Calculations on ZnInPO4 (space group Pna21) with DFT-r2SCAN yield a high-frequency dielectric constant ε_∞ of 3.83.
Calculations on LiTe2Cl3 (space group C2/m) with DFT-r2SCAN yield a high-frequency dielectric constant ε_∞ of 5.90.
With DFT-HSE06, we obtain for KAuS (space group Cmcm) a high-frequency dielectric constant ε_∞ of 3.95, a lowest zone-center optical phonon frequency of 32 1/cm and a wavenumber of the highest vibrational mode at the Brillouin zone center with TO–LO splitting of 359 1/cm.
Calculations on CsLaF4 (space group P4/mmm) with DFT-r2SCAN yield a high-frequency dielectric constant ε_∞ of 2.35, a lowest optical phonon frequency of 68 1/cm and a frequency of the highest phonon mode of 383 1/cm.
Calculations on yttrium metaborate (space group C2) with DFT-PBEsol yield a high-frequency dielectric constant ε_∞ of 2.78, a lowest zone-center optical phonon frequency of 137 1/cm and a wavenumber of the highest vibrational mode at the Brillouin zone center with TO–LO splitting of 1543 1/cm.
Calculations on orthorhombic GeS2 (space group Fdd2) with DFT-r2SCAN yield a high-frequency dielectric constant ε_∞ of 4.84.
With PBE+D3, we obtain for niobium dioxide chloride (space group Pnma) a high-frequency dielectric constant ε_∞ of 4.23, a lowest zone-center optical phonon frequency of 18 1/cm, a wavenumber of the highest vibrational mode at the Brillouin zone center with TO–LO splitting of 917 1/cm, a total bandwidth of hyperbolic dispersion of 585 1/cm and a frequency of the softest polar mode of 129 1/cm.
Calculations on ordered TlI1.5Br0.5 (space group P4/mmm) with DFT-r2SCAN yield a high-frequency dielectric constant ε_∞ of 6.25.
With DFT-r2SCAN, we obtain for BaCdO2 (space group Pnma) a high-frequency dielectric constant ε_∞ of 4.65, a lowest zone-center optical phonon frequency of 51 1/cm and a wavenumber of the highest vibrational mode at the Brillouin zone center with TO–LO splitting of 484 1/cm.
Calculations on NaSn2Br5 (space group C2/c) with DFT-r2SCAN yield a high-frequency dielectric constant ε_∞ of 4.83.
Calculations on tin(II) monofluorophosphate (space group P1) with DFT-r2SCAN yield a high-frequency dielectric constant ε_∞ of 2.75, a lowest zone-center optical phonon frequency of 34 1/cm, a wavenumber of the highest vibrational mode at the Brillouin zone center with TO–LO splitting of 1219 1/cm and an average frequency of the IR-active modes of 107 1/cm.
Calculations on Li3ClF6 (space group Cmmm) with DFT-HSE06 yield a high-frequency dielectric constant ε_∞ of 2.10, a lowest zone-center optical phonon frequency of -36 1/cm and a wavenumber of the highest vibrational mode at the Brillouin zone center with TO–LO splitting of 770 1/cm.
With DFT-r2SCAN, we obtain for tetragonal bismuth oxyiodide a high-frequency dielectric constant ε_∞ of 6.59, a lowest zone-center optical phonon frequency of 38 1/cm, a wavenumber of the highest vibrational mode at the Brillouin zone center with TO–LO splitting of 492 1/cm and an average frequency of the IR-active modes of 40 1/cm.
With DFT-r2SCAN, we obtain for Sn3S2Br2 (space group C2/m) a high-frequency dielectric constant ε_∞ of 8.59.
Calculations on In2GaAlP4 (space group I-4) with DFT-r2SCAN yield a high-frequency dielectric constant ε_∞ of 8.95, a lowest zone-center optical phonon frequency of 84 1/cm and a wavenumber of the highest vibrational mode at the Brillouin zone center with TO–LO splitting of 451 1/cm.
With DFT-r2SCAN, we obtain for NaScZr2N4 (space group R-3m) a high-frequency dielectric constant ε_∞ of 7.63, a lowest zone-center optical phonon frequency of 83 1/cm, a wavenumber of the highest vibrational mode at the Brillouin zone center with TO–LO splitting of 677 1/cm, a frequency of the softest polar mode of 139 1/cm and a static birefringence Δn(0) of 3.17.
With DFT-r2SCAN, we obtain for Sr7H12Br2 (space group P-6) a high-frequency dielectric constant ε_∞ of 3.77, a lowest zone-center optical phonon frequency of 69 1/cm, a wavenumber of the highest vibrational mode at the Brillouin zone center with TO–LO splitting of 1067 1/cm and an average frequency of the IR-active modes of 186 1/cm.
Experimentally, NaClO3 (P213) has an electronic permittivity of 2.26 (square of refractive index, labelled sodium D line). With DFT-r2SCAN, we obtain for NaClO3 (space group P213) a high-frequency dielectric constant ε_∞ of 2.32, a lowest optical phonon frequency of 70 1/cm, a wavenumber of the highest vibrational mode at the Brillouin zone center with TO–LO splitting of 1037 1/cm and a frequency of Na vibrating in phase with its periodic images of 175 1/cm.
With DFT-r2SCAN, we obtain for CuGaGe2P4 (space group I-4) a high-frequency dielectric constant ε_∞ of 12.69.
With DFT-r2SCAN, we obtain for KBiHgSe3 (space group Cmcm) a high-frequency dielectric constant ε_∞ of 8.83.
Calculations on antiperovskite Ca3BiN (space group Pm-3m) with DFT-r2SCAN yield a high-frequency dielectric constant ε_∞ of 9.67, a lowest zone-center optical phonon frequency of 104 1/cm, a wavenumber of the highest vibrational mode at the Brillouin zone center with TO–LO splitting of 409 1/cm and an average frequency of the IR-active modes of 139 1/cm.
With DFT-r2SCAN, we obtain for Th2N2Te (space group I4/mmm) a high-frequency dielectric constant ε_∞ of 8.56.
Calculations on rhombohedral calcium uranate with DFT-r2SCAN yield a high-frequency dielectric constant ε_∞ of 5.63, a lowest zone-center optical phonon frequency of 161 1/cm, a wavenumber of the highest vibrational mode at the Brillouin zone center with TO–LO splitting of 757 1/cm, a frequency of the softest polar mode of 161 1/cm and a static birefringence Δn(0) of 0.85.
Calculations on tetragonal thallium indium diselenide (space group I4/mcm) with DFT-r2SCAN yield a high-frequency dielectric constant ε_∞ of 8.00, a lowest optical phonon frequency of 13 1/cm, a wavenumber of the highest vibrational mode at the Brillouin zone center with TO–LO splitting of 232 1/cm, a maximum refractive index n over all polarization directions of 2.92 and an average Born effective charge of In of 2.81 e.
Calculations on Te2SeO7 (space group Pmn21) with DFT-r2SCAN yield a high-frequency dielectric constant ε_∞ of 3.97.
Measurements on Bi2S3 (Pnma) find an electronic permittivity of 10.9 (orthorhombic). With DFT-r2SCAN, we obtain for bismuthinite (bismuth sulfide) a high-frequency dielectric constant ε_∞ of 11.89.
Experiment gives TeO2 (alpha, tetragonal paratellurite, P41212) an electronic permittivity of 5.38 (single crystal, along c, 300 K, FT-IR reflectance). With DFT-HSE06, we obtain for γ-TeO2 (space group P212121) a high-frequency dielectric constant ε_∞ of 4.09, a lowest zone-center optical phonon frequency of 53 1/cm and a wavenumber of the highest vibrational mode at the Brillouin zone center with TO–LO splitting of 849 1/cm.
Calculations on Li6CaBr8 (space group Fm-3m) with DFT-r2SCAN yield a high-frequency dielectric constant ε_∞ of 3.17, a lowest zone-center optical phonon frequency of 55 1/cm and a wavenumber of the highest vibrational mode at the Brillouin zone center with TO–LO splitting of 341 1/cm.
Experiment gives TlInS2 (C2/c) an electronic permittivity of 6.55 (in the basal plane, 300 K, Wemple-DiDomenico fit to the visible and near-infrared index). Calculations on thallium indium disulfide (space group Fd-3m) with DFT-r2SCAN yield a high-frequency dielectric constant ε_∞ of 11.16.
Calculations on Cd2Ti3O8 (space group C2/m) with DFT-r2SCAN yield a high-frequency dielectric constant ε_∞ of 5.06, a lowest zone-center optical phonon frequency of 72 1/cm, a wavenumber of the highest vibrational mode at the Brillouin zone center with TO–LO splitting of 733 1/cm and an average frequency of the IR-active modes of 190 1/cm.
Calculations on NaSbP2Se6 (space group P21) with DFT-r2SCAN yield a high-frequency dielectric constant ε_∞ of 6.93, a lowest zone-center optical phonon frequency of 27 1/cm and a wavenumber of the highest vibrational mode at the Brillouin zone center with TO–LO splitting of 525 1/cm.
Calculations on KSnAs (space group R3m) with HSE06+D3 yield a high-frequency dielectric constant ε_∞ of 8.48, a lowest zone-center optical phonon frequency of 94 1/cm and a wavenumber of the highest vibrational mode at the Brillouin zone center with TO–LO splitting of 232 1/cm.